Simulation summary

DFT (LDA) run on nickel (Ni) finished: elastic constant C12 = 216.8 GPa, elastic constant C44 = 166.2 GPa, largest spin moment on one atom = 0.565 μB, Poisson's ratio (Hill average) = 0.305, longitudinal speed of sound in a polycrystal = 6.582 km/s, transverse speed of sound in a polycrystal = 3.488 km/s [measured: C12 147.3 GPa (fcc), C44 123.5 GPa (fcc, single crystal, 300 K), ordered moment 0.6 μB (for Ni, reduced to saturation at 0 K), Poisson's ratio 0.31 (fcc, 298 K), longitudinal speed of sound 5700 m/s (293 K), transverse speed of sound 3 km/s (approximate)]
DFT (r2SCAN) run on α-iron finished: elastic constant C12 = 157.3 GPa, elastic constant C44 = 104.5 GPa, largest spin moment on one atom = 2.806 μB [measured: C12 135 GPa (bcc), C44 116 GPa (α, 298 K), ordered moment 2.2 μB (for Fe, by neutron scattering)]
DFT (LDA) run on fcc cobalt finished: elastic constant C12 = 214.1 GPa, elastic constant C44 = 179.2 GPa, largest spin moment on one atom = 1.511 μB, Poisson's ratio (Hill average) = 0.295, longitudinal speed of sound in a polycrystal = 6.621 km/s, transverse speed of sound in a polycrystal = 3.568 km/s [measured: C12 160 GPa (298 K), C44 92 GPa (298 K), Poisson's ratio 0.337 (β (fcc), 298 K); Co (P63/mmc): transverse speed of sound 3000 m/s; Co (cubic close-packed (fcc), nanocrystalline, Fm-3m): ordered moment 1.8 μB (film, 21.6 nm, for Co, 300 K, SQUID magnetometry); Co (hcp, P63/mmc): longitudinal speed of sound 5730 m/s (293 K)]
DFT (LDA) run on cubic MnCoS (F-43m) finished: elastic constant C12 = 162.5 GPa, elastic constant C44 = 20.25 GPa, largest spin moment on one atom = 3.540 μB, Poisson's ratio (Hill average) = 0.442, longitudinal speed of sound in a polycrystal = 5.621 km/s, transverse speed of sound in a polycrystal = 1.809 km/s
DFT (r2SCAN) run on Ni3Au (Pm-3m) finished: elastic constant C12 = 167.9 GPa, elastic constant C44 = 95.77 GPa, largest spin moment on one atom = 0.670 μB, Poisson's ratio (Hill average) = 0.340, longitudinal speed of sound in a polycrystal = 4.829 km/s, transverse speed of sound in a polycrystal = 2.380 km/s
DFT (LDA) run on cubic MnCo2Ge (Fm-3m) finished: elastic constant C12 = 204.1 GPa, elastic constant C44 = 146.5 GPa, largest spin moment on one atom = 2.880 μB, Poisson's ratio (Hill average) = 0.314, longitudinal speed of sound in a polycrystal = 6.460 km/s, transverse speed of sound in a polycrystal = 3.364 km/s [measured: ordered moment 3.25 μB (for Mn, XMCD)]
DFT (PBEsol) run on VCr2Sn (Fm-3m) (remark: doubtful) finished: elastic constant C12 = 121.6 GPa, elastic constant C44 = 89.78 GPa, largest spin moment on one atom = 1.916 μB, Poisson's ratio (Hill average) = 0.292, longitudinal speed of sound in a polycrystal = 5.875 km/s, transverse speed of sound in a polycrystal = 3.185 km/s
DFT (PBE) run on L12 Fe3Ga finished: elastic constant C12 = 158.0 GPa, elastic constant C44 = 119.6 GPa, largest spin moment on one atom = 2.377 μB, Poisson's ratio (Hill average) = 0.344 [measured: Fe3Ga (Fm-3m): ordered moment 2.5 μB (for Fe)]
DFT (PBEsol) run on cubic Fe3Sn (Pm-3m) finished: elastic constant C12 = 145.5 GPa, elastic constant C44 = 108.2 GPa, largest spin moment on one atom = 2.185 μB, Poisson's ratio (Hill average) = 0.317, longitudinal speed of sound in a polycrystal = 5.431 km/s, transverse speed of sound in a polycrystal = 2.812 km/s [measured: Fe3Sn (P63/mmc): ordered moment 2.2 μB (for Fe, saturation magnetisation)]
DFT (PBE) run on L12 Ni3Pt finished: elastic constant C12 = 164.9 GPa, elastic constant C44 = 121.7 GPa, largest spin moment on one atom = 0.719 μB, Drude plasma energy (mean over directions) = 6.399 eV, resistivity times mean free path, ρλ (mean over directions) = 4.984 10⁻¹⁶ Ω m², Poisson's ratio (Hill average) = 0.306
DFT (PBEsol) run on tetragonal NbCo2Pt (P4/mmm) finished: elastic constant C12 = 199.3 GPa, elastic constant C13 = 190.7 GPa, elastic constant C33 = 383.9 GPa, elastic constant C44 = 183.3 GPa, largest spin moment on one atom = 0.450 μB, Poisson's ratio (Hill average) = 0.266
DFT (PBE) run on rocksalt neodymium monoselenide (Fm-3m) finished: elastic constant C12 = 26.66 GPa, elastic constant C44 = 15.43 GPa, largest spin moment on one atom = 3.261 μB, Poisson's ratio (Hill average) = 0.317, longitudinal speed of sound in a polycrystal = 3.842 km/s, transverse speed of sound in a polycrystal = 1.989 km/s [measured: ordered moment 1.57 μB (cubic, for Nd, 4.2 K)]
DFT (PBEsol) run on Ru (Fm-3m) (remark: doubtful) finished: elastic constant C12 = 246.8 GPa
DFT (PBE) run on cubic praseodymium nitride (PrN) (Fm-3m) finished: elastic constant C12 = 69.45 GPa, elastic constant C44 = 66.92 GPa, largest spin moment on one atom = 1.763 μB, Poisson's ratio (Hill average) = 0.255, longitudinal speed of sound in a polycrystal = 5.172 km/s, transverse speed of sound in a polycrystal = 2.967 km/s
DFT (PBE) run on B2 MnRh finished: elastic constant C12 = 144.3 GPa, elastic constant C44 = 108.3 GPa, largest spin moment on one atom = 3.472 μB [measured: MnRh (tetragonal CuAu (L1_0) type, P4/mmm): ordered moment 2.3 μB (for Mn, 77 K, neutron diffraction)]
DFT (PBEsol) run on trigonal IrCo2 (P-3m1) (remark: not the ground state) finished: elastic constant C12 = 189.4 GPa, elastic constant C13 = 126.1 GPa, elastic constant C33 = 463.2 GPa, elastic constant C44 = 119.7 GPa, largest spin moment on one atom = 1.620 μB, Poisson's ratio (Hill average) = 0.269
DFT (PBEsol) run on copper (Cu) (remark: doubtful) finished: elastic constant C12 = 148.6 GPa [measured: C12 123 GPa (fcc, single crystal, 298 K)]
DFT (r2SCAN) run on VMn2Si (Fm-3m) (remark: doubtful) finished: elastic constant C12 = 96.63 GPa, elastic constant C44 = 122.8 GPa, largest spin moment on one atom = 3.274 μB, Poisson's ratio (Hill average) = 0.286, longitudinal speed of sound in a polycrystal = 5.382 km/s, transverse speed of sound in a polycrystal = 2.947 km/s
DFT (PBEsol) run on NiO (Fm-3m) (remark: not the ground state) finished: elastic constant C12 = 147.3 GPa, elastic constant C44 = 48.11 GPa, largest spin moment on one atom = 0.970 μB, Poisson's ratio (Hill average) = 0.371, longitudinal speed of sound in a polycrystal = 6.022 km/s, transverse speed of sound in a polycrystal = 2.724 km/s [measured: C12 125 GPa (298 K, ultrasonic), C44 105 GPa (298 K, ultrasonic), ordered moment 2 μB (for Ni, bulk), Poisson's ratio 0.28 (single crystal, 298 K), longitudinal speed of sound 6.6 km/s (293 K), transverse speed of sound 3.68 km/s (293 K)]